Computed values

crystal  space group  method  result  expt.
rock-salt silver bromide  -  LAK  atomic volume 26.2 Å³ per atom  volume = 24.07 Å³/atom (diffraction)
rock-salt calcium oxide  Fm3̄m, cubic  revPBE+D3  B0 110 GPa  bulk modulus = 111 GPa (halite, static compression)
L10 PtHg  -  HSE06+D3  atomic volume 16.7 Å³ per atom  volume = 16.88 Å³/atom (diffraction)
B20 iron germanide  -  AM05  atomic volume 12.1 Å³ per atom  volume = 12.89 Å³/atom (diffraction)
jadarite NaLiHSiB₃O₈  -  optB88-vdW  enthalpy of formation -2.51 eV/atom  -
monoclinic NaB₃O₅ (sodium triborate)  P2₁/c, monoclinic  HSE06+D3  enthalpy of formation -2.50 eV/atom  formation enthalpy = -2299.1 kJ/mol (monoclinic, 298 K)
zinc aluminate spinel  Fd3̄m, cubic  revPBE  maximum phonon frequency at Γ with the non-analytical term correction 776 1/cm  -
gamma-nickel orthosilicate  -  PBE0  calculated minimum direct band gap 5.77 eV  -